First-principles data

formula & symmetry & system & functional & remark & result & measured \\
\hline
Sc₂Ge₂Te₅ & P-3m1, trigonal & - & HSE06 & - & theoretical band gap 1.11 eV & - \\
Na2HgO2 & I4/mmm & - & LDA & - & atomic volume 14.1 Å3/atom & volume = 15.58 Å³/atom (diffraction) \\
BaSrTiPbO6 & Pmm2 & +1.6% biaxial strain in the (001) plane & PBE & - & atomic volume 14.9 Å3/atom & - \\
ZnCdSn2O6 & R3 & - & MACE-MPA-0 (machine-learned potential) & - & C44 17.74 GPa; Poisson's ratio (Hill) 0.374; speed of sound (longitudinal, polycrystalline) 5.128 km s⁻¹; polycrystalline transverse sound velocity 2.303 km s⁻¹; ΘD (elastic) 331.8 K & - \\
Sc₄AlN₅ & R-3m, rhombohedral & -1% uniaxial strain along [11-20] & PET-OMat-S (machine-learned potential) & - & atomic volume 10.9 Å3/atom & - \\
LiBiTi2O6 & R3 & -1% biaxial strain in the (0001) plane & r2SCAN+SOC & doubtful & hole conductivity effective mass (directional harmonic mean) 2.209 m_0 & - \\
Ti₆NiZn & Pm-3, cubic & - & PBE & - & near-Fermi-level density of states (DOS, window half-width ≈ 0.2 eV) 1.353 states/eV per atom & - \\
LaYAl₂O₆ & I-42m, tetragonal & -2.4% biaxial strain in the (001) plane & MACE-MPA-0 (machine-learned potential) & - & energy relative to the unstrained structure 13.46 meV per atom; ⟨σ∥⟩ (tension positive) -8.693 GPa & - \\
Al₆P₅As & P-4m2, tetragonal & at 1 GPa & PBE+D3(BJ) & - & atomic volume 20.6 Å3/atom & - \\
hafnium diselenide & P-3m1, trigonal & on the lattice of HfS2 & PBE+D3(BJ) & - & ⟨dNN⟩ 2.628 Å; mean Se-site bond distance (CN = 3) 2.628 Å & - \\
TaNb₇N₈ & P2/m, monoclinic & - & LAK & - & near-Fermi-level density of states (DOS, window half-width ≈ 0.4 eV) 0.409 states/eV per atom & - \\
InGaAlP3 & P3m1 & - & PET-MAD-S 1.6 (machine-learned potential) & - & C44 35.85 GPa; Poisson's ratio (Hill) 0.266; theoretical Vickers hardness (Hv, empirical model) 6.152 GPa; speed of sound (longitudinal, polycrystalline) 5.792 km s⁻¹; polycrystalline transverse sound velocity 3.269 km s⁻¹; ΘD (elastic) 385.8 K & - \\
Pb₂SnS₄ & Ama2, orthorhombic & - & PET-MAD-S 1.6 (machine-learned potential) & - & E_form -0.60 eV/atom & - \\
In₂Al₂P₃As & Pmm2, orthorhombic & - & PBE & - & theoretical direct gap Eg,dir 1.363 eV & - \\
CdSnO₂ & P4/mmm, tetragonal & - & PBE & - & near-Fermi-level density of states (DOS, window half-width ≈ 0.2 eV) 0.118 states/eV per atom & - \\
trigonal magnesium antimonide & - & on the lattice of Mg3Bi2 & LAK & - & theoretical band gap 0.33 eV & unstrained Mg3Sb2 (α, P-3m1): band gap = 0.82 eV (298 K) \\
AlSc₃O₆ & R3, rhombohedral & - & revPBE & doubtful: it includes the strain energy of another functional's geometry & E_form -3.18 eV/atom & - \\
Pb₂HfNbO₆ & I4mm, tetragonal & on the lattice of Pb2HfTiO6 & PBEsol & - & theoretical band gap 0.00 eV & - \\
TaNbC2 & R-3m & - & PBE & - & near-Fermi-level density of states (DOS, window half-width ≈ 0.2 eV) 0.350 states/eV per atom; Fermi velocity averaged over the Fermi surface 7.311 10⁵ m/s & - \\
Hf₂ZrTiSe₈ & P-3m1, trigonal & -1.2% biaxial strain in the (0001) plane & LDA & - & near-Fermi-level density of states (DOS, window half-width ≈ 0.4 eV) 0.229 states/eV per atom & - \\
LiZn & Fd-3m, cubic & - & PBE & - & near-Fermi-level density of states (DOS, window half-width ≈ 0.2 eV) 0.314 states/eV per atom; Fermi velocity averaged over the Fermi surface 9.986 10⁵ m/s; polycrystalline shear modulus in the Voigt-Reuss-Hill approximation 26.40 GPa; E_Hill 65.82 GPa; C11 58.14 GPa; C12 35.90 GPa & - \\
TiCoNi2Al2 & Amm2 & - & PBEsol & - & near-Fermi-level density of states (DOS, window half-width ≈ 0.2 eV) 0.648 states/eV per atom & - \\
NbMo₂ReS₈ & P-6m2, hexagonal & -0.5% biaxial strain in the (0001) plane & PBE+D3(BJ) & - & magnetic moment 0.03 μB/atom & - \\
V₂AgF₈ & P2₁/c, monoclinic & - & PBE+U & - & magnetic moment 0.27 μB/atom & - \\